Simulation summary

Crystal	Symmetry	Case	Functional	Remark	Result	lab value
bcc Fe	Im-3m	-	vdW-DF-cx	-	total magnetic moment per atom 2.15 μB/atom	saturation moment per atom 2.2 μB (bcc)
O21Pb4Se6V2	Fdd2	-	B3LYP	-	theoretical Eg^dir 4.09 eV	-
AlC3Nb4 MAX phase	-	-	HSEsol	-	formation energy per atom -0.74 eV atom⁻¹	-
hexagonal cupric selenide	-	-	revTPSS	-	formation energy per atom 0.01 eV atom⁻¹	formation enthalpy -39.5 kJ/mol, or -0.205 eV/atom (α, 298.15 K, direct synthesis calorimetry)
AlCNb2 MAX phase	-	-	DFT-LDA	-	G_iso 125 GPa; isotropic Young's modulus 308 GPa; orientation-averaged Poisson's ratio 0.232; elastic stiffness coefficient c11 342 GPa; elastic stiffness coefficient c12 101 GPa; elastic stiffness coefficient c13 131 GPa	shear modulus 117 GPa (polycrystal, ultrasonic speeds of sound), Young's modulus 286 GPa (polycrystal, ultrasonic speeds of sound), Poisson's ratio 0.21
α-MgH2	P42/mnm	-	revPBE	-	V/N 10.5 Å³/atom	volume 10.27 Å³/atom (diffraction)
Ba2BiInSe5	Cmc2_1	-	BLYP	-	V/N 33.9 Å³/atom	volume 30.29 Å³/atom (293 K, diffraction)
Ag2PdO2	Immm	on the r2SCAN structure	DD-r2SCANH with spin-orbit coupling	-	theoretical band-gap energy 0.96 eV	-
Bi2MnTe4 (manganese bismuth telluride)	R-3m	-	MS2	without LO-TO splitting	ω_max(Γ) 153 cm⁻¹	-
CaB4O7	P21/c	-	HSE06+D3	-	V/N 9.7 Å³/atom	-
rock-salt EuS	Fm-3m	-	r2SCAN+rVV10, at 300 K with vibrations	-	V/N 25.2 Å³/atom	volume 26.58 Å³/atom (diffraction)
InSb2Se4Br	C2/m	-	PBE0	-	theoretical band-gap energy 2.28 eV	band gap 1.35 eV (UV-vis diffuse reflectance)
Eu3S4 (trieuropium tetrasulfide)	I-43d	-	r2SCAN0	in its own antiferromagnetic order	total magnetic moment per atom 0.00 μB/atom	-
covellite CuS	P63/mmc	-	vdW-DF2	without LO-TO splitting	ω_max(Γ) 376 cm⁻¹	CuS (P63/mmc): highest zone-centre phonon 475 cm⁻¹ (film, Raman spectroscopy)
sylvanite (AgAuTe4)	-	-	vdW-DF2	the same as without the splitting, since it is a metal in vdW-DF2	highest Γ-point phonon frequency including LO-TO splitting 139 cm⁻¹	-
gamma-copper monoiodide	F-43m	-	vdW-DF-cx	-	longitudinal elastic wave velocity 3.33 km/s; S-wave velocity VS 1.57 km/s; Debye characteristic temperature 174 K	longitudinal speed of sound 2.797 km/s (zincblende, single crystal, 300 K, Hill average of single-crystal constants, ultrasonic pulse), Debye temperature 181 K (zincblende)